Simulation summary

crystal	symmetry	case	method	E_f [eV per atom]	expt.
intermetallic ZrVCo	Amm2	-	r2SCAN	-0.2	-
AgMg2F5	Cmcm	-	r2SCAN	-3.1	-
C14 Fe2Zr	P6_3/mmc	-	r2SCAN	-0.2	Fe2Zr (Fd-3m): formation enthalpy -75 kJ/mol (298.15 K, value recommended from a review of earlier thermodynamic measurements)
Zr2SnN (zirconium tin nitride)	P6_3/mmc	-	r2SCAN	-1.2	-
LiSc2O	R-3m	-	r2SCAN	-1.5	-
LiScCr2O8 (lithium scandium chromium oxide)	I-4m2	-	r2SCAN+U	-2.2	-
Cs2Cu3NiF10 (cesium copper nickel fluoride)	C2/m	-	r2SCAN+U	-2.3	-
KCuTe2	P21/c	-	r2SCAN+rVV10	-0.5	-
Sr7Au5	C2/m	-	r2SCAN	-0.7	-
Lu7HfW8O32 (lutetium hafnium tungsten oxide)	P1	-	r2SCAN+U	-2.9	-
Ca3Pd4Ge4	Immm	-	r2SCAN	-0.8	-
Sc3Ni6Ge2 (scandium nickel germanide)	Im-3m	-	r2SCAN+rVV10	-0.6	-
LuWO4	P2/c	-	r2SCAN+rVV10	-3.0	-
Ag2CdSiTeSe3	Cm	-	r2SCAN+rVV10	-0.3	-
Ta5W	C2/m	-	r2SCAN	0.0	-
intermetallic Sc4Pt3Ga	R-3m	-	r2SCAN	-1.1	-
Ho3PdGe3 (holmium palladium germanide)	C2/m	-	r2SCAN	-1.0	-
ReB2-type MnB2	P63/mmc	-	r2SCAN	-0.2	MnB2 (P6/mmm): formation enthalpy -94.14 kJ/mol (298 K)
ordered Cd0.8Zn0.2Se	I-4m2	-	r2SCAN+rVV10	-0.7	-
GeHfTe4	Cmc2_1	-	rev-vdW-DF2	-0.5	-
LiGa3As2Te2	P-4m2	-	r2SCAN	-0.6	-
rhenium ditelluride	P-1	-	r2SCAN+rVV10	-0.1	-
fcc lanthanum metal	Fm-3m	spin polarisation off	r2SCAN+rVV10	0.0	-
Nd4CuTe3 (neodymium copper telluride)	Cmmm	-	r2SCAN	-1.3	-